Calculations on Mg₂GaSbN₄ (space group Pmn2₁) with AFQMC on the volume (with the RPA's size correction) yield an AFQMC bulk modulus of 136.8 GPa, an AFQMC equilibrium volume of 12.90 Å³ per atom and a ΔV/V (AFQMC − DFT) of 0.5 %.
Calculations on the (20-21) surface of CaPt3Al2 (space group P6/mmm) with r²SCAN yield a work function of 4.1 eV.
Calculations on HfZrCo₄B₄ (space group P4/mmm) with r²SCAN yield a heat of formation of -0.6 eV/atom.
Experiment gives Bi2CuO4 (P4/ncc) a band gap of 1.75 eV. With HSE06, we obtain for kusachiite (Bi₂CuO₄) a calculated energy band gap of 3.1 eV.
With HSE06, we obtain for CuAlSnS₄ (space group Imma) a calculated lowest direct bandgap of 1.52 eV.
As measured, AgInS2 (I-42d) has a band gap of 1.87 eV (chalcopyrite, direct) and a density of 5 g/cm³ (chalcopyrite, low-temperature form). Calculations on chalcopyrite AgInS₂ (space group I-42d) with HSE06 yield a calculated lowest direct bandgap of 1.52 eV, a density of 4.80 g/cc and a decomposition energy (negative if stable) of -63 meV/atom.
With r²SCAN, we obtain for the (001) surface of La5Ag3 (space group I4/mcm) a specific surface energy of 0.8 J/m².
With r²SCAN, we obtain for the (010) surface of TiRuO₄ (space group Cmmm) a work function of 5.7 eV.
Calculations on C₂H₆TeI₂ (space group C2/c) with r²SCAN yield a net spin moment of 0.0 μ_B/atom.
With r2SCAN+rVV10, we obtain for Sb₂TeI (space group R-3m) a cell volume per atom of 36 Å³ per atom.
When CdF2 (Fm-3m) is measured, the smallest direct gap is 8.7 eV. With HSE06, we obtain for cubic CdF₂ a calculated lowest direct bandgap of 5.80 eV.
Calculations on tetragonal SrHfO3 (space group I4/mcm) with derived from the RPA on formation and cohesion (on r2SCAN's orbitals) yield a formation energy per oxygen atom in the random phase approximation of -6.10 eV.